## ordered Cd0.5Zn0.5S [No. 186], (10-10)-plane biaxial strain: +2%
DFT-LDA results
hole mass (harmonic mean over directions): 0.377 m_e
energy relative to the unstrained cell: 5.867 meV/atom
mean in-plane stress, positive in tension: 2.190 GPa

## Sr2ZrTiO6 [I4/m]
DFT (PBEsol) results
density: 5.351 g/cm³
mean distance to the nearest neighbour: 2.100 Å
lattice constant a: 5.615 Å
lattice constant c: 8.078 Å
shortest distance from Ti to another atom: 1.962 Å

## cubic ZnTe
HSE06 hybrid DFT results
calculated band gap: 1.8 eV
observed: band gap 2.39 eV (2 K)

## ordered GeSe0.25S1.75, isolated sheet, at the lattice parameters of Sn4SeS7
DFT (PBE) results
remark: doubtful
ionization potential: 6.5 eV